compound & space group & system & functional & mean atomic volume [Å^3/atom] & expt. \\
\hline
rocksalt indium arsenide & Fm$\bar{3}$m & at 1 GPa & rSCAN & 22.6 & InAs (F-43m) at ambient pressure: volume = 27.79 Å³/atom (diffraction) \\
Ti3MoAl2 & P4/mmm & - & DFT (r2SCAN) & 16.1 & - \\